| formula | space group | case | functional | remark | maximum zone-center phonon frequency (no LO-TO splitting) [cm-1] | experiment |
|---|---|---|---|---|---|---|
| chalcopyrite GaInP₂ | I4̄2d | - | r2SCAN | without LO-TO splitting | 372 | GaInP2 (alloy, F-43m): highest zone-centre phonon 372 cm⁻¹ (infrared transmission) |
| CdIn4Sb4Se | R3m | - | SevenNet-l3i5 (machine-learned potential) | without LO-TO splitting | 194 | - |
| TiNbMoCu | F-43m | +1% biaxial strain in the (001) plane | PET-MAD-S 1.6 (machine-learned potential) | without LO-TO splitting | 237 | - |
| In2AlNAs2 | P3m1 | on the lattice of In2AlNSb2 | HSE06 | without LO-TO splitting | 614 | - |
| rhombohedral AuCa₂N | R3̄m | - | PET-OMat-S (machine-learned potential) | without LO-TO splitting | 392 | - |
| hexagonal CuRuNb | P6₃/mmc | - | MACE-MPA-0 (machine-learned potential) | without LO-TO splitting | 258 | - |
| tetragonal HgMgSe₂ | I4̄2d | +2% strain applied along the [001] axis | HSE06 | without LO-TO splitting | 287 | - |
| YbNi2Si2 | I4/mmm | +1.5% biaxial strain in the (100) plane | r2SCAN | without LO-TO splitting | 362 | - |
| hexagonal Cu₂Ni₃Ba | P6/mmm | - | HSE12s | without LO-TO splitting | 254 | - |
| orthorhombic AlGaZn₂La | Imm2 | - | PBEsol | without LO-TO splitting | 269 | - |
| cubic ZnMo₆Si | Pm3̄ | - | HSE06 | without LO-TO splitting | 327 | - |
| orthorhombic TiSiO₄ | Pnc2 | - | PBEsol | without LO-TO splitting | 853 | - |
| MgZrIrAl | F-43m | - | PET-OMat-S (machine-learned potential) | without LO-TO splitting | 323 | - |
| Al4SiGe3P4 | Cm | - | r2SCAN | without LO-TO splitting | 442 | - |
| tetragonal CoAu₂Ba₂O₂Se₂ | I4/mmm | - | r2SCAN | doubtful; without LO-TO splitting | 360 | - |
| TiAg2 | P4/nmm | - | HSE06 | without LO-TO splitting | 313 | - |
| cubic AlP | - | [110]–[001] shear strain: +4.5% | PBEsol | without LO-TO splitting | 438 | unstrained AlP (zincblende, F-43m): zone-centre TO phonon 439.4 cm⁻¹ (single crystal) |
| hexagonal AlCuS₂ | P6₃/mmc | uniaxial ε_[112̄0] = +2.4%, ε⊥ = 0 | r2SCAN | without LO-TO splitting | 491 | unstrained AlCuS2 (I-42d): highest zone-centre phonon 446 cm⁻¹ (single crystal, 300 K, Raman scattering) |
| tetragonal ZnAu₂GeTe₄ | I4̄ | - | PBEsol | without LO-TO splitting | 206 | - |
| rutile TiO2 | P42/mnm | - | PBEsol | without LO-TO splitting | 795 | highest zone-centre phonon 826 cm⁻¹ (rutile, Raman) |
| rhombohedral AlInN₂ | R3m | biaxial ε∥ = +0.8%, (101̄0) plane | r2SCAN | without LO-TO splitting | 722 | - |
| triclinic InAuTe₂ | P1 | biaxial ε∥ = +1.6%, (001) plane | r2SCAN | without LO-TO splitting | 189 | - |
| monoclinic Ga₂Ca₃P₄ | C2/c | - | r2SCAN | without LO-TO splitting | 377 | - |
| monoclinic NbAl₂KO₆ | C2/m | - | PBEsol | without LO-TO splitting | 893 | - |
| M-TaYO₄ | - | - | PET-OMAD-S (machine-learned potential) | without LO-TO splitting | 803 | highest zone-centre phonon 825 cm⁻¹ (powder, Raman at room temperature) |
| rhombohedral Mg₃CdSe₄ | R3̄m | - | r2SCAN | without LO-TO splitting | 322 | - |
| rhombohedral CdCN₂ | R3̄m | [112̄0]–[11̄00] shear strain: +1.2% | HSE06 | without LO-TO splitting | 2058 | - |
| TiS | I41md | - | r2SCAN | without LO-TO splitting | 378 | - |
| HfZrTiS6 | P3m1 | +1.5% uniaxial strain along [11-20], other dimensions held | rVV10 | without LO-TO splitting | 341 | - |
| tetragonal GaCuTe₂ | P4̄m2 | - | r2SCAN | without LO-TO splitting | 224 | - |
| Ta2WCu | Fm-3m | - | vdW-DF-cx | without LO-TO splitting | 193 | - |
| 2H beta-GaSe | - | at 1 gigapascals | rev-vdW-DF2 | without LO-TO splitting | 303 | GaSe (hexagonal layered (beta), P63/mmc) at ambient pressure: highest zone-centre phonon 306.4 cm⁻¹ (single crystal, Raman scattering) |